Simulation summary

Compound & Space group & System & experiment & Functional & Remark & Result \\
\hline
gold(I) phosphide & P-3m1 & - & - & SevenNet-l3i5 (machine-learned potential) & - & volume 19.3 Å³ per atom \\
FeY2NaO6 & R-3 & +1.5% axial strain in the [0001] direction & - & r²SCAN & - & lattice constant a 5.594 Å; lattice constant c 13.04 Å; density 4.972 g/cm³; mean distance to the nearest neighbour 1.965 Å; shortest distance from O to its first shell of neighbours 1.851 Å; longest distance from O to its first shell of neighbours 1.851 Å \\
Ti2CN & P4/mmm & - & - & GGA-PBE & without LO-TO splitting & highest zone-center phonon 594 cm⁻¹ \\
B8N7As & Fmm2 & - & - & vdW-DF-cx & - & electron effective mass 0.41 electron masses \\
Li2SbNbO6 & R-3 & +2% axial strain in the [11-20] direction & - & GGA-PBE & - & calculated smallest direct gap 3.071 eV \\
InSc2N3 & Immm & -3.6% [100] uniaxial strain, lateral dimensions fixed & - & GGA-PBE & - & lowest optical phonon at the zone centre (negative if imaginary) 142.2 cm⁻¹; mean electronic relative permittivity 9.379; long-wavelength refractive index (mean over directions) 3.062 \\
δ-titanium nitride & - & -1% axial strain in the [001] direction & - & PW91 & - & lowest optical phonon at the zone centre (negative if imaginary) 500.2 cm⁻¹ \\
Ga3In3N4As2 & P3m1 & - & - & PBE+D3 & - & density of states within about 0.4 eV of the Fermi level 0.156 states/eV per atom \\
ZnHgSe2 & P3m1 & +2.4% axial strain in the [1-100] direction & - & Stillinger-Weber (force field) & - & volume 25.5 Å³ per atom \\
GaIn2As3 & Imm2 & lattice parameters set to In2GaP3 values & - & HSE & - & calculated smallest direct gap 1.318 eV \\
VMoN2 & P-3m1 & - & - & GGA-PBEsol & - & lattice constant a 2.779 Å; lattice constant c 5.438 Å; density 7.986 g/cm³; mean distance to the nearest neighbour 2.078 Å \\
sodium nitrite & Imm2 & +0.8% axial strain in the [001] direction & unstrained NaNO2 (Imm2): refractive index = 1.3455 (single crystal, at 576.2 nm, least principal value) & GGA-PBEsol & - & lowest optical phonon at the zone centre (negative if imaginary) 128.6 cm⁻¹; mean electronic relative permittivity 2.276; long-wavelength refractive index (mean over directions) 1.509 \\
GeSn2 & P-3m1 & at a pressure of 4.5 GPa & - & GGA-PBE & - & density of states within about 0.2 eV of the Fermi level 0.079 states/eV per atom \\
In2AlP2As & P3m1 & - & - & LDA & - & volume 24.0 Å³ per atom \\
GaAl7P8 & Pm & -1% uniaxial strain along [010] & - & GGA-PBEsol & - & hole mass (harmonic mean over directions) 0.423 m_e; energy relative to the unstrained cell 0.807 meV/atom; uniaxial stress, positive in tension -1.272 GPa \\
manganese ditelluride & Pa-3 & - & ordered moment = 4.28 μB (for Mn, at 4 K) & HSE03 & - & largest spin moment on one atom 1.241 μB \\
Sr2HfNbO6 & P4/mmm & - & - & MACE-MPA-0 (machine-learned potential) & - & bulk modulus 162 GPa \\
Ni8FeMn7 & Fmmm & -0.5% axial strain in the [100] direction & - & PET-OMat-S (machine-learned potential) & doubtful: it relaxed to a cell whose proportions differ from the given one's by over 8% & volume 12.3 Å³ per atom \\
AlScYN3 & Cm & +3% axial strain in the [010] direction & - & PET-OMAD-S (machine-learned potential) & - & energy relative to the unstrained cell 8.209 meV/atom; uniaxial stress, positive in tension 7.730 GPa \\
Mo2WNbSe8 & Imm2 & - & - & GFN1-xTB (tight binding) & - & density of states within about 0.4 eV of the Fermi level 0.327 states/eV per atom \\
MoNbSi & P-62m & - & - & PET-OMat-S (machine-learned potential) & - & lowest optical phonon at the zone centre (negative if imaginary) 79.53 cm⁻¹ \\
Co6NbGe4Si2 & P-6m2 & - & - & PET-OMat-S (machine-learned potential) & - & formation energy -0.34 eV per atom \\
VRb2CS & P-6m2 & - & - & PET-OMat-S (machine-learned potential) & - & lowest optical phonon at the zone centre (negative if imaginary) -38.17 cm⁻¹ \\
CoFeO2 & P3m1 & - & - & GGA-PBEsol & - & formation energy -0.73 eV per atom \\